Computed values

Formula, Space group, System, Theory, Cell volume per atom [Å^3/atom], experiment
CsAgC2, P42/mmc, -, DFT-r2SCAN, 30.3, -
LiMgPdSb, F-43m, -, DFT-HSE06, 17.1, -
Li7Ge2O6F3, Cmc21, -, r2SCANh, 8.2, -
W2Co5Al3, R-3m, -, DFT-r2SCAN, 12.4, -
Ca2H(BH4)3, Pm, -, DFT-r2SCAN, 9.3, -
Li3Si, P63/mmc, -, DFT-r2SCAN, 16.8, -
Mo7B2C3, C2/m, -, DFT-r2SCAN, 11.4, -
Rb5NaC36F6, Pm, no spin, r2SCAN+rVV10, 12.0, -
BaYCuTe3, Cmcm, -, r2SCAN+rVV10, 30.9, volume = 30.44 Å³/atom (diffraction)
LiNiGaF6, P42nm, -, DFT-r2SCAN, 10.5, -
Ca3Mn2NiSi3, P4/nmm, -, DFT-r2SCAN, 19.9, -
KFeTe2, I-4m2, -, DFT-r2SCAN, 32.1, -
Ba20Er9NbO36, P-3, -, DFT-r2SCAN, 17.9, -
CaMn6O10, C2, -, PBE+U, 12.6, -
AgF4, Fdd2, -, DFT-r2SCAN, 13.4, -
Cs2CdTe2, Ibam, -, DFT-r2SCAN, 46.5, -
ZnPdPt2O6, Cmmm, -, DFT-r2SCAN, 11.2, -
YPt2B2C, I4/mmm, -, DFT-r2SCAN, 12.8, -
BeH(BH4), P21, -, DFT-PBE, 11.5, -
CoB2O3F2, R3, -, r2SCAN+U+rVV10, 10.3, -
U2Pt2In, P4/mbm, -, DFT-r2SCAN, 22.6, -
V5Ga3, I4/mcm, -, DFT-r2SCAN, 14.1, -
K2AlF5, P4/mmm, -, DFT-r2SCAN, 16.1, volume = 16.45 Å³/atom (diffraction)
Cs2NiAs2, Cmcm, -, DFT-r2SCAN, 32.4, -
Co2GaGe2, P3m1, -, DFT-r2SCAN, 13.3, -
Ba3Hg2Cd6Zn4, I4/mmm, -, DFT-r2SCAN, 26.0, -
Cr3VN4, P-6m2, -, DFT-PBE, 8.2, -
ZnBe2Pt2S5, Imm2, -, HSEsol, 16.7, -
LiMn2Rh5Sb2, R3m, -, DFT-r2SCAN, 14.8, -
jacobsite (MnFe2O4), -, -, r2SCAN+U+rVV10, 11.0, volume = 10.96 Å³/atom (diffraction)
MgAl2S4, I-42d, -, DFT-r2SCAN, 23.9, MgAl2S4 (Pnma): volume = 19.10 Å³/atom (diffraction)
BeMnAlO4, P212121, -, r2SCAN+U, 8.8, -